Calculated properties

rhombohedral boron carbide by r²SCAN+rVV10 => longitudinal sound speed 14.0 km/s, transverse sound velocity 8.67 km/s, TD 1457 K; vs lab value: longitudinal speed of sound = 14040 m/s (ceramic, ultrasonic), transverse speed of sound = 8.7 km/s (typical polycrystalline ceramic, density 2.52 g/cm3), Debye temperature = 1300 K (rhombohedral)
clathrate-I Ba₄Au₃Ge₂₀ by PBE => longitudinal sound speed 3.64 km/s, transverse sound velocity 1.86 km/s, TD 213 K; vs lab value: Debye temperature = 249 K (type-I clathrate, calorimetric, heat capacity)
Mn₃Sn (P6₃/mmc) by rVV10 => longitudinal sound speed 5.17 km/s, transverse sound velocity 2.68 km/s, TD 364 K
Ti₂GeC MAX phase (P6₃/mmc) by PBE+D3 => longitudinal sound speed 7.53 km/s, transverse sound velocity 4.52 km/s, TD 634 K; vs lab value: Debye temperature = 625 K (211 MAX phase, calorimetric)
chalcopyrite copper gallium selenide (I-42d) by revTPSS => longitudinal sound speed 4.34 km/s, transverse sound velocity 2.25 km/s, TD 265 K; vs lab value: Debye temperature = 275 K (chalcopyrite)
rutile-type nickel(II) fluoride by BLYP => longitudinal sound speed 5.86 km/s, transverse sound velocity 2.99 km/s, TD 430 K; vs lab value: longitudinal speed of sound = 6.147 km/s (rutile, 300 K, isotropic Hill average from single-crystal elastic constants, ultrasonic pulse), transverse speed of sound = 3.088 km/s (rutile, 300 K, isotropic Hill average from single-crystal elastic constants, ultrasonic pulse), Debye temperature = 461.9 K (rutile, 300 K, from elastic constants, from Hill average sound velocities at room temperature, ultrasonic pulse)
TlSe-type thallium indium ditelluride by MS2 => longitudinal sound speed 2.44 km/s, transverse sound velocity 1.43 km/s, TD 148 K; vs lab value: Debye temperature = 148 K (TlSe type)
monoclinic gallium(II) telluride by r²SCAN+D4 => longitudinal sound speed 2.77 km/s, transverse sound velocity 1.63 km/s, TD 160 K; vs lab value: Debye temperature = 158 K (monoclinic)
hexagonal Sc₃In (P6₃/mmc) by LAK => longitudinal sound speed 5.31 km/s, transverse sound velocity 3.14 km/s, TD 358 K; vs lab value: Debye temperature = 343 K (from elastic constants, sound velocity)
La2O2(SO4) (C2/c) by LAK => longitudinal sound speed 5.59 km/s, transverse sound velocity 2.79 km/s, TD 384 K; vs lab value: Debye temperature = 360 K (powder, calorimetric, common value for Y, La and Eu compounds, +/-50 K, heat-pulse calorimetry)
hcp scandium by optB88-vdW => longitudinal sound speed 5.68 km/s, transverse sound velocity 3.25 km/s, TD 373 K; vs lab value: longitudinal speed of sound = 5.57 km/s (polycrystal, transducer transit time), transverse speed of sound = 3.07 km/s (polycrystal, transducer transit time), Debye temperature = 360 K (compiled low-temperature limit)
L12 ZrRh₃ by AM05 => longitudinal sound speed 6.04 km/s, transverse sound velocity 3.37 km/s, TD 452 K; vs lab value: Debye temperature = 436 K (calorimetric)
fcc copper by rev-vdW-DF2 => longitudinal sound speed 4.92 km/s, transverse sound velocity 2.41 km/s, TD 348 K; vs lab value: longitudinal speed of sound = 4759 m/s (fcc, bulk waves), transverse speed of sound = 2.27 km/s (approximate), Debye temperature = 315 K (fcc, mean value)
A15 Nb3Sn (Pm-3n) by PBEsol => longitudinal sound speed 5.00 km/s, transverse sound velocity 2.00 km/s, TD 257 K; vs lab value: Debye temperature = 228 K (calorimetric)
zinc-blende gallium(III) phosphide (F-43m) by PBE+D3 => longitudinal sound speed 6.10 km/s, transverse sound velocity 3.58 km/s, TD 430 K; vs lab value: longitudinal speed of sound = 6.32 km/s (298 K), transverse speed of sound = 3.75 km/s, Debye temperature = 445 K (cubic, 300 K)
Co₂Al₅ (P6₃/mmc) by vdW-DF2 => longitudinal sound speed 6.97 km/s, transverse sound velocity 4.13 km/s, TD 559 K; vs lab value: Debye temperature = 601 K (single crystal, calorimetric, relaxation calorimetry)
LuCoC2 (Amm2) by PBE => longitudinal sound speed 5.74 km/s, transverse sound velocity 3.27 km/s, TD 474 K; vs lab value: Debye temperature = 444 K (orthorhombic CeNiC2-type, calorimetric, low temperature specific heat)
Ti₂AlC MAX phase by vdW-DF-cx => longitudinal sound speed 8.61 km/s, transverse sound velocity 5.39 km/s, TD 739 K; vs lab value: longitudinal speed of sound = 8.59 km/s (polycrystal, resonant ultrasound spectroscopy), transverse speed of sound = 5.423 km/s (polycrystal, resonant ultrasound spectroscopy), Debye temperature = 741 K (polycrystal, from elastic constants, resonant ultrasound spectroscopy)
Co3Sn2S2 (R-3m) by BLYP => longitudinal sound speed 4.40 km/s, transverse sound velocity 2.43 km/s, TD 311 K
chalcopyrite cadmium tin phosphide by RPBE => longitudinal sound speed 4.45 km/s, transverse sound velocity 2.50 km/s, TD 273 K; vs lab value: Debye temperature = 264 K (chalcopyrite)
Nd3Ni13B2 (P6/mmm) by optB86b-vdW => longitudinal sound speed 5.45 km/s, transverse sound velocity 2.91 km/s, TD 411 K; vs lab value: Debye temperature = 285.9 K (calorimetric)
γ′-trinickel aluminide by vdW-DF2 => longitudinal sound speed 5.88 km/s, transverse sound velocity 3.12 km/s, TD 445 K; vs lab value: Debye temperature = 467 K (Cu3Au type, calorimetric, from fit over 10 to 15 K, heat capacity)
matlockite-type BaClF (P4/nmm) by RPBE => longitudinal sound speed 3.56 km/s, transverse sound velocity 1.88 km/s, TD 212 K
nickel(II) oxide (Fm-3m) by vdW-DF-cx => longitudinal sound speed 6.74 km/s, transverse sound velocity 3.33 km/s, TD 529 K; vs lab value: longitudinal speed of sound = 6.6 km/s (293 K), transverse speed of sound = 3.65 km/s (298 K), Debye temperature = 578 K (NaCl type, from elastic constants)
lithium hydride (Fm-3m) by AM05 => longitudinal sound speed 10.6 km/s, transverse sound velocity 7.26 km/s, TD 1175 K; vs lab value: longitudinal speed of sound = 10.15 km/s (polycrystal, 298 K, 7Li isotope, Voigt average of single-crystal constants, ultrasound), transverse speed of sound = 7.18 km/s (polycrystal, 298 K, 6Li isotope, ultrasound), Debye temperature = 1190 K (calorimetric, 7Li isotope, low-temperature value)
metallic lead (Fm-3m) by optB88-vdW => longitudinal sound speed 2.30 km/s, transverse sound velocity 1.02 km/s, TD 106 K; vs lab value: longitudinal speed of sound = 2.2 km/s (isotropic), transverse speed of sound = 0.69 km/s (298 K), Debye temperature = 105 K (fcc)
half-Heusler LuPtBi (F-43m) by MS2 => longitudinal sound speed 3.55 km/s, transverse sound velocity 1.88 km/s, TD 218 K; vs lab value: Debye temperature = 190 K (cubic half-Heusler, calorimetric, specific heat)
half-Heusler ZrCoSb (F-43m) by r²SCAN+D4 => longitudinal sound speed 5.71 km/s, transverse sound velocity 3.28 km/s, TD 409 K; vs lab value: longitudinal speed of sound = 5.488 km/s (half-Heusler, ceramic), transverse speed of sound = 3.12 km/s (give or take 0.22, at room temperature, by ultrasonic pulse-echo, on a polycrystal), Debye temperature = 399 K (from elastic constants, from measured speeds of sound)
rock-salt lead(II) telluride (Fm-3m) by RPBE => longitudinal sound speed 2.89 km/s, transverse sound velocity 1.71 km/s, TD 163 K; vs lab value: longitudinal speed of sound = 2910 m/s (rock-salt, ultrasonic), transverse speed of sound = 1610 m/s (rock-salt, ultrasonic), Debye temperature = 127 K (NaCl type, 298 K, diffraction, X-ray Debye-Waller factors)
body-centered cubic potassium metal by vdW-DF-cx => longitudinal sound speed 2.39 km/s, transverse sound velocity 1.21 km/s, TD 89.9 K; vs lab value: longitudinal speed of sound = 2.275 km/s (298 K, quasi-isotropic), transverse speed of sound = 1.22 km/s (293 K), Debye temperature = 91 K (bcc)
chalcopyrite CuInS2 (I-42d) by BLYP => longitudinal sound speed 4.49 km/s, transverse sound velocity 2.42 km/s, TD 278 K; vs lab value: Debye temperature = 273 K (chalcopyrite, low-temperature limit, T to 0 K)
YAuGe (P63mc) by r²SCAN+D3 => longitudinal sound speed 4.28 km/s, transverse sound velocity 2.35 km/s, TD 283 K; vs lab value: Debye temperature = 289 K (calorimetric, T^3 term of the low-temperature specific heat)